First-principles data

Task: estimate the hybrid DFT (HSE06) result for Cs$_2$FeF$_6$ (space group I4/mmm).
Answer: spin-alignment-induced bandgap narrowing in HSE06 0.10 eV and HSE06 band gap in the ferromagnetic state 2.26 eV

Q: What does DFT (r2SCAN) give for V$_2$H$_2$O (space group C2/m)?
A: The ρ$_{calc}$ is 4.13 g cm⁻³ and the E$_{coh}$ per atom is 4.37 eV atom⁻¹.

Q: What does DFT (r2SCAN) give for orthorhombic SrCaReC₂ (space group Pnma, No. 62)?
A: The ρ$_{calc}$ is 5.66 g cm⁻³, the E$_{coh}$ per atom is 5.42 eV atom⁻¹ and the DOS at the Fermi level is 0.21 per eV per atom.

Q: What does hybrid DFT (HSE06) give for La$_2$Mg$_9$Sb$_8$ (space group C2)?
A: The calculated min. direct gap is 0.95 eV.

Task: estimate the DFT (r2SCAN) result for BaPd$_3$Ga$_2$ (space group Imma).
Answer: ΔE$_f$ -0.78 eV atom⁻¹

Task: estimate the G0W0@r2SCAN result for BaSi2S5 (space group I-42d) (start: r²SCAN).
Answer: smallest direct quasiparticle gap from G0W0 on top of r2SCAN 4.83 eV and E$_g$,dir − E$_g$ (G0W0 on r2SCAN) 0.02 eV

Task: estimate the the learned potential PET-OMATPES, at its own relaxed structure and not DFT's result for Ti$_3$Fe$_3$GeAs$_2$ (space group P$\bar{6}$2m).
Answer: V$_0$ (MLIP-relaxed structure) 13.85 Å³/atom, MLIP formation energy (MLIP-relaxed structures) -0.608 eV atom⁻¹ and energy relative to competing phases from a machine-learning potential at its own optimized geometries 22 meV atom⁻¹

Q: What does r2SCAN+rVV10 give for Eu$_2$SiS$_4$ (space group P2$_1$/m)?
A: The calculated min. direct gap is 0.23 eV.

Q: What does r2SCAN+rVV10 give for Li$_2$RhCdSn (space group R3m)?
A: The ΔE$_f$ is -0.40 eV atom⁻¹.

Q: What does DFT (r2SCAN) give for Ni$_3$Zn$_2$B (space group Immm)?
A: The ρ$_{calc}$ is 8.32 g cm⁻³, the ΔE vs. competing phases is 108 meV atom⁻¹, the E$_{coh}$ per atom is 4.01 eV atom⁻¹ and the DOS at the Fermi level is 0.49 per eV per atom.

Q: What does r2SCAN+rVV10 give for anti-Ruddlesden–Popper Ba$_4$As$_2$O?
A: The calculated min. direct gap is 0.94 eV.

Q: What does DFT (PBE) give for Dy$_3$Co$_{11}$B$_4$ (space group P6/mmm)?
A: The average volume per atom is 11.8 Å³/atom.
In the lab, it shows a volume of 11.96 Å³/atom (diffraction).

Q: What does DFT (LDA) give for Pt6Ga2Al7 (space group R-3)?
A: The magnetic moment per atom is 0.00 μB/atom.

Q: What does hybrid DFT (HSE06) give for FeO (space group P4$_2$/mmc)?
A: The average volume per atom is 12.1 Å³/atom.
Measurements on FeO (R-3m) find a volume of 10.07 Å³/atom (8 K, diffraction).

Task: estimate the r2SCAN+rVV10 result for PaCCl$_3$ (space group P$\bar{1}$).
Answer: ρ$_{calc}$ 4.52 g cm⁻³, ΔE vs. competing phases 200 meV atom⁻¹ and E$_{coh}$ per atom 5.30 eV atom⁻¹

Task: estimate the DFT (r2SCAN) result for LaSbO$_3$ (space group P2$_1$/c).
Answer: magnetic moment per atom 0.00 μB/atom

Q: What does DFT (PBE) give for SrS$_2$O$_7$ (space group C2/c)?
A: The average volume per atom is 17.4 Å³/atom.

Q: What does r2SCAN+U give for CoF$_3$ (space group P$\bar{1}$)?
A: The ρ$_{calc}$ is 3.20 g cm⁻³ and the ΔE vs. competing phases is 27 meV atom⁻¹.
When CoF3 (hexagonal, R-3c) is measured, the density is 3.88 g/cm³.

Q: What does hybrid DFT (HSE06) give for CaO$_2$ (space group I4/mmm)?
A: The calculated band gap E$_g$ is 5.04 eV.

Task: estimate the DFT (r2SCAN) result for Mg$_2$AlSi$_2$N$_5$ (space group Cc) (no spin).
Answer: ρ$_{calc}$ 3.17 g cm⁻³ and E$_{coh}$ per atom 5.40 eV atom⁻¹

Task: estimate the r2SCAN+rVV10 result for GeS (space group R3m).
Answer: ρ$_{calc}$ 4.23 g cm⁻³, ΔE vs. competing phases 97 meV atom⁻¹ and E$_{coh}$ per atom 3.77 eV atom⁻¹
In the lab, GeS (Pnma) shows a cohesive energy of 715 kJ/mol, or 3.71 eV per atom (heats of formation). In the lab, GeS (amorphous) shows a density of 3.31 g/cm³ (freshly precipitated powder).

Task: estimate the r2SCAN+rVV10 result for Cs$_3$Ag$_3$Sb$_2$ (space group R$\bar{3}$m).
Answer: ΔE$_f$ -0.42 eV atom⁻¹

Q: What does DFT (r2SCAN) give for SiO$_2$ (space group I4/mcm)?
A: The calculated min. direct gap is 6.22 eV.
Measurements on SiO2 (P42/mnm) find an optical gap of 8.75 eV (single crystal, 290 K, optical absorption threshold).

Task: estimate the r2SCAN+rVV10 result for K$_2$MgHfSe$_4$ (space group P2/c).
Answer: ρ$_{calc}$ 4.83 g cm⁻³, ΔE vs. competing phases -16 meV atom⁻¹ and E$_{coh}$ per atom 4.21 eV atom⁻¹